Simulation summary

Task: estimate the PBE result for GaAl$_{2}$Sb$_{2}$As (#156).
Answer: lowest optical phonon at the zone centre (negative if imaginary) 44.97 cm⁻¹

Q: What does PBEsol give for a sheet of WMoSe4 (+3.6% uniaxial strain in its plane, at right angles to a shortest lattice vector)?
A: The transverse strain in the plane is -0.614 %.

Q: What does LDA give for Ruddlesden-Popper barium orthostannate?
A: The calculated smallest direct gap is 2.692 eV.

Task: estimate the HSE06@PBE result for Na2Au4CdS4 (Ibam).
Answer: calculated smallest direct gap 2.547 eV

Q: What does r²SCAN give for Ti$_{2}$V$_{2}$CN (#12) ((001) biaxial strain, ε = -0.5%)?
A: The lattice constant a is 9.047 Å, the lattice constant b is 6.810 Å, the lattice constant c is 5.990 Å, the density is 5.323 g/cm³, the mean distance to the nearest neighbour is 2.015 Å and the shortest distance from N to its first shell of neighbours is 1.988 Å.

Task: estimate the AM05 result for antimony tribromide (#173).
Answer: calculated smallest direct gap 3.002 eV

Task: estimate the LDA result for CdCl2-type magnesium chloride.
Answer: bulk modulus 25 GPa

Q: What does PBEsol give for ZrSiO4 (Pmc21)?
A: The volume is 17.1 Å³ per atom.
As measured, ZrSiO4 (I41/amd) has a volume of 10.94 Å³/atom (diffraction).

Q: What does PBE+U give for Ni4MnGeO8 (F-43m)?
A: The largest spin moment on one atom is 3.750 μB.

Q: What does PBE give for bismuth gallium aluminum antimonide (BiGaAl$_{2}$Sb$_{4}$) (#115) (remark: doubtful: the cell is unstable against strain in DFT)?
A: The elastic constant C11 is 67.32 GPa, the elastic constant C12 is 20.27 GPa, the elastic constant C13 is 33.99 GPa, the elastic constant C33 is 67.50 GPa and the elastic constant C44 is -81.95 GPa.

Task: estimate the PBEsol result for LiInAsCl (#187).
Answer: density of states within about 0.2 eV of the Fermi level 1.142 states/eV per atom and mean Fermi velocity 2.242 10⁵ m/s

Task: estimate the MS2 result for RbMgNdHg (F-43m) (remark: not the ground state).
Answer: density of states within about 0.2 eV of the Fermi level 2.177 states/eV per atom, mean Fermi velocity 1.740 10⁵ m/s, spin polarisation near the Fermi level 51.90 % and largest spin moment on one atom 3.317 μB

Task: estimate the PBE result for iron cobalt nickel boride (FeCo$_{2}$NiB$_{2}$) (#8) (+2% (001) biaxial strain, out-of-plane dimension fixed) (remark: doubtful).
Answer: longest distance from Ni to its first shell of neighbours 2.735 Å

Q: What does EAM (force field) give for the Ti-Cu compound TiCu (#187) (remark: doubtful: it relaxed to a cell whose proportions differ from the given one's by over 8%)?
A: The lowest optical phonon at the zone centre (negative if imaginary) is 116.8 cm⁻¹.

Task: estimate the HSE06@PBE result for HfPtS4 (P2/m).
Answer: calculated smallest direct gap 1.777 eV

Task: estimate the PBE result for Al$_{2}$PSb (#160) ((0001) biaxial strain, ε = -2%).
Answer: lowest optical phonon at the zone centre (negative if imaginary) 72.81 cm⁻¹

Task: estimate the PBE+U result for chromium cobalt oxide (Cr$_{3}$CoO$_{6}$) (#7).
Answer: net magnetic moment 0.30 μB per atom

Q: What does HSE06@PBE give for gallium aluminum antimonide (GaAlSb$_{2}$) (#115) (at p = 1 GPa)?
A: The calculated smallest direct gap is 1.048 eV.

Task: estimate the PBEsol result for the Co-Pd compound Co$_{2}$Pd (#164) ((0001) biaxial strain, ε = -3%).
Answer: lattice constant a 2.510 Å, lattice constant c 6.331 Å, density 10.78 g/cm³, mean distance to the nearest neighbour 2.431 Å, shortest distance from Pd to its first shell of neighbours 2.510 Å and longest distance from Pd to its first shell of neighbours 2.646 Å

Q: What does r²SCAN give for Ge3Si (P-4m2)?
A: The calculated band gap is 0.58 eV.

Task: estimate the PET-OMAD-S (machine-learned potential) result for PdSe (P63/mmc) (+1% uniaxial strain along [0001]).
Answer: energy relative to the unstrained cell 0.524 meV/atom and uniaxial stress, positive in tension 0.912 GPa

Q: What does LDA give for rhombohedral lithium niobate (#161) ((0001) biaxial strain, ε = -3%)?
A: The lattice constant a is 4.920 Å, the lattice constant c is 13.97 Å, the density is 5.032 g/cm³, the mean distance to the nearest neighbour is 1.887 Å, the shortest distance from Li to its first shell of neighbours is 1.939 Å and the longest distance from Li to its first shell of neighbours is 2.165 Å.
In the lab, unstrained LiNbO3 (R3c) shows a density of 4.65 g/cm³ (congruent composition). In the lab, unstrained LiNbO3 (ferroelectric rhombohedral, R3c) shows a = 5.149, c = 13.862 Å (hexagonal setting, X-ray powder diffraction).

Task: estimate the r²SCAN result for a sheet of ZrPtSe2Te2.
Answer: calculated band gap 0.41 eV

Task: estimate the GFN1-xTB (tight binding) result for NbW2ReS8 (Pmm2) (+1.6% uniaxial strain along [001]) (remark: doubtful: it relaxed to a cell whose proportions differ from the given one's by over 8%).
Answer: volume 16.7 Å³ per atom

Task: estimate the PBE result for the Sc-V-Ni-Cu compound Sc$_{2}$V$_{2}$NiCu (#123).
Answer: density of states within about 0.2 eV of the Fermi level 0.915 states/eV per atom

Q: What does WC give for an ultrathin sheet of vanadium ditelluride (remark: doubtful)?
A: The density of states within about 0.2 eV of the Fermi level is 0.773 states/eV per atom and the largest spin moment on one atom is 0.369 μB.

Q: What does PW91 give for the Ni-Cu-Al compound Ni$_{2}$CuAl$_{3}$ (#99) (+0.8% strain applied along the [001] axis)?
A: The density of states within about 0.2 eV of the Fermi level is 0.353 states/eV per atom, the energy relative to the unstrained cell is 0.319 meV/atom and the uniaxial stress, positive in tension is 1.011 GPa.

Q: What does PBE give for OsPAs (#31) (at p = 2 GPa)?
A: The longest distance from Os to its first shell of neighbours is 2.523 Å and the change in volume is -1.055 %.

Q: What does PBEsol give for TaSbS$_{5}$ (#6) (remark: doubtful: it relaxed to a cell whose proportions differ from the given one's by over 8%)?
A: The volume is 30.0 Å³ per atom.

Task: estimate the PBE result for the Mn-Fe-Ni compound MnFeNi$_{6}$ (#123) ((001) biaxial strain, ε = +2.4%).
Answer: volume 11.5 Å³ per atom

Task: estimate the HSE06@PBE result for molybdenum trioxide (#33) (applied [001]–[010] shear of +2.25%).
Answer: calculated smallest direct gap 3.236 eV
When MoO3 (orthorhombic alpha-MoO3, Pnma) is measured, the smallest direct gap is 3.2 eV (nanostructure, diffuse reflectance spectroscopy).

Q: What does r²SCAN give for V$_{2}$Pb$_{2}$O$_{6}$F (#1)?
A: The largest spin moment on one atom is 0.990 μB.